* orthorhombic GaIn5P4Sb2 (space group C222, orthorhombic), neutral antimony on the phosphorus site, 24-atom cell: MS1 computed largest eigenvalue gap in the neighborhood of the Fermi level 0.245 eV, computed energy separation between the highest filled and lowest empty states 0.245 eV
* In2Ga3As3Sb2 (space group Imm2), (100) surface, 4.2 Å film: HLE16 computed minimum direct energy gap 1.940 eV
* HgFeC4N4S4 (space group I-4), Se substituting for S, 1 in 8: PET-OMat-S (machine-learned potential) (remark: doubtful: it relaxed to a cell whose proportions differ from the given one's by over 8%) energy of substitution 0.37 eV
* tetragonal TlHgCl(100) surface (space group P4/nmm, tetragonal), 10.9 Å film: DFT-PBEsol conduction band minimum below the vacuum level 4.14 eV
* rhombohedral Cs3TeO3F3 (space group R3, rhombohedral), chlorine substituting for oxygen, 1 in 9: r²SCAN+D3(BJ)-ATM (remark: doubtful: it includes the strain energy of another functional's geometry) energy of substitution 0.87 eV
* UTi2O6 (space group C2/m), (010) surface, 7.5 Å film: DFT-PBEsol (remark: doubtful) work function φ 3.77 eV
* orthorhombic Ca3SiO (space group Imma, orthorhombic): DFT-HSE06 V/N 20.9 Å3/atom; vs measured: Ca3SiO (Pnma): volume = 20.98 Å³/atom (diffraction)
* tetragonal Na2K2OBr2 (space group I4/mmm, tetragonal): rSCAN (remark: doubtful) harmonic mean of the directional hole effective masses 1.602 m₀
* tetragonal Rh5Ti4Sc(101) surface (space group P4/mmm, tetragonal), 11.7 Å film: HSE12s (remark: doubtful: it includes the strain energy of another functional's geometry) specific surface energy 2.08 J/m²
* BaMg6Ag3Au (space group P-6m2): DFT-r2SCAN mass per unit volume 5.417 g/cc, mean nearest-neighbour distance 2.877 Å, a 7.956 Å, lattice constant c 4.494 Å, average distance d_avg from Ag to the 8 nearest atoms 2.901 Å, average distance d_avg from Au to the 8 nearest atoms 2.799 Å
* Al5P3As2, (010) film, about 8 Å thick ({110} on the underlying cubic axes), with N for the outermost As: DFT-HSE06 conduction band minimum below the vacuum level 3.64 eV
* monoclinic Ga9Ag2Mg3 (space group C2/m, monoclinic): r²SCAN+SOC average DOS within approximately ±0.4 eV of the Fermi level 0.259 states/eV per atom